Simulation summary

| formula | symmetry | system | functional | remark | result | observed |
|---|---|---|---|---|---|---|
| ordered CdS0.6Te0.4 | Imm2 | - | PBEsol | - | cell volume per atom 28.1 Å³/atom | - |
| Ba2AlGeP | P2_1/m | - | LAK | doubtful: it includes the strain energy of another functional's geometry | heat of formation -0.79 eV/atom | - |
| ScAl4Sb5 | I-4 | - | r2SCAN+SOC | doubtful | electron effective mass 0.66 mₑ | - |
| LaRuZnB2 | I-4m2 | - | LDA | - | calculated band gap E_g 0.00 eV | - |
| Rb2NaAgTiSe4 | C222 | - | PBEsol | without LO-TO splitting | highest phonon wavenumber at q = 0 (without LO–TO splitting) 331 cm^-1 | - |
| SnGeSi4 | P3m1 | - | SCAN+rVV10 | - | N(E) within ~0.4 eV of E_F 0.071 states/eV per atom | - |
| LiCu3 | Pm-3m | +3.6% shear strain between [110] and [001] | HSE06 | - | calculated band gap E_g 0.00 eV | - |
| chalcopyrite copper indium selenide | - | - | PBEsol | - | Hill-averaged shear modulus G_H 22.49 GPa; Hill Young's modulus E_H 60.29 GPa; elastic stiffness constant C11 80.53 GPa; elastic stiffness constant C12 54.03 GPa; elastic stiffness constant C13 54.13 GPa; elastic stiffness constant C33 81.28 GPa | shear modulus 21.81 GPa (polycrystal, 295 K, from pulse-echo speeds of sound), Young's modulus 58.94 GPa (polycrystal, 295 K, from pulse-echo speeds of sound) |
| NiGe | Pmmn | on the lattice of NiSi | HSE06 | - | calculated band gap E_g 0.00 eV | - |
| Rb3CrO3F3 | R3 | constrained to the Rb3MoO3F3 lattice | HSE06 | - | calculated minimum vertical band gap 4.125 eV | - |
| WMoO6 | R3m | +1% uniaxial strain along [0001] | r2SCAN | - | min. optical phonon freq. at Γ (imag. as negative) -51.80 cm^-1 | - |
| NaInSe2 | I-42d | - | PBEsol | - | calculated band gap E_g 1.40 eV | - |
| ordered PbSe0.8Te0.2 | R-3m | pressurized to 4 GPa | PBEsol | doubtful: the gap is so narrow that the bands may be crossed or inverted | calculated band gap E_g 0.04 eV | - |
| BeZnS2 | P-4m2 | - | WC | - | calculated band gap E_g 2.93 eV | - |
| Th2N2ClF | R3m | - | r2SCAN | - | static relative permittivity 15.1 | - |
| Cs4CuBr3 | Cmmm | - | PBEsol | - | cell volume per atom 46.7 Å³/atom | - |
| SnGe | F-43m | +4.5% biaxial strain in the (001) plane | LDA | - | N(E) within ~0.2 eV of E_F 0.090 states/eV per atom; energy difference ΔE with respect to the unstrained lattice 26.56 meV atom⁻¹; avg. in-plane stress (+ = tension) 3.304 GPa | - |
| InGa2B2As5 | R3m | at 1.5 GPa | HSE06 | - | calculated minimum vertical band gap 0.253 eV | - |
| ScGaO3 | Pcca | - | r2SCAN+D3(BJ)-ATM | - | heat of formation -2.92 eV/atom | - |
| HfNb | P21/m | - | PET-OMat-S (machine-learned potential) | - | B_0 117 GPa | - |
| SrLaPSe | R3m | ε_biax = +0.8% in the (0001) plane | r2SCAN | - | min. optical phonon freq. at Γ (imag. as negative) 92.74 cm^-1; mean electronic dielectric constant ε_∞ 7.241; direction-averaged n(0) 2.691 | - |
| delafossite LaCuO2 | - | - | HSE06 | - | calculated band gap E_g 3.87 eV | - |
| ZrRuRh2B | P4/mmm | - | PBEsol | - | cell volume per atom 13.6 Å³/atom | - |
| barium fluorotitanate | Fm-3m | - | HSE06 | - | calculated minimum vertical band gap 7.269 eV | - |
| ordered Cd0.75Zn0.25O | P-43m | +1% (110) biaxial strain, out-of-plane dimension fixed | HSE06 | - | average nearest-neighbor distance 2.084 Å; smallest first-neighbour distance of oxygen 2.010 Å; longest O–neighbour distance in the first coordination sphere 2.208 Å | - |
| half-Heusler ZrPdGe | - | - | PET-OMat-S (machine-learned potential) | without LO-TO splitting | highest phonon wavenumber at q = 0 (without LO–TO splitting) 206 cm^-1 | - |
| MnReIr10 | C2/m | - | LDA | - | magnetic moment per atom 0.17 μB per atom | - |
| CuAlS2 | P42/m | - | HSE06+BSE | - | binding energy of the first direct exciton 0.638 eV; excitation energy of the lowest-lying bright excitonic state 3.825 eV; refractive index n at 589 nm with electron-hole interaction 2.261 | CuAlS2 (chalcopyrite, I-42d): refractive index 2.4; CuAlS2 (phase not stated): exciton binding energy 25 meV (single crystal, 10 K, B exciton (Gamma5), E perpendicular c, reflectivity) |
| Ni3InSi2 | P6/mmm | - | MACE-MPA-0 (machine-learned potential) | - | elastic stiffness constant C44 63.41 GPa; ν_H 0.277; longitudinal acoustic velocity (polycrystalline average) 5.948 km s⁻¹; speed of sound (shear waves, polycrystal) 3.302 km s⁻¹; Debye temperature (elastic) 451.3 K | - |
| Tl2SnSTe2 | P3m1 | - | HSE06 | - | N(E) within ~0.2 eV of E_F 0.492 states/eV per atom; Hill-averaged shear modulus G_H 4.60 GPa; Hill Young's modulus E_H 12.81 GPa; elastic stiffness constant C11 41.67 GPa; elastic stiffness constant C12 30.22 GPa; elastic stiffness constant C13 15.65 GPa | - |
| IrPt4Al5 | P4/m | - | HSE06 | - | calculated band gap E_g 0.00 eV | - |
| HfZr2VN4 | I4/mmm | - | r2SCAN | not the ground state | N(E) within ~0.2 eV of E_F 0.269 states/eV per atom; DOS spin polarization near E_F 1.82 %; maximum local spin moment 1.940 μB | - |